Calculated properties

We ran PET-OMat-S (machine-learned potential) on La2ZnSiO6 (space group P4/mmm) and found that its elastic constant C44 is 66.35 GPa, its Poisson's ratio (Hill average) is 0.288, its longitudinal speed of sound in a polycrystal is 6.465 km/s, its transverse speed of sound in a polycrystal is 3.527 km/s and its elastic Debye temperature is 518.1 K. We ran rev-vdW-DF2 on β-H2NiO2 and found that its elastic constant C44 is 35.90 GPa, its largest spin moment on one atom is 1.587 μB and its Poisson's ratio (Hill average) is 0.239. As measured, H2NiO2 (P-3m1) has an ordered moment of 2 μB (beta, brucite type, powder, for Ni, neutron diffraction).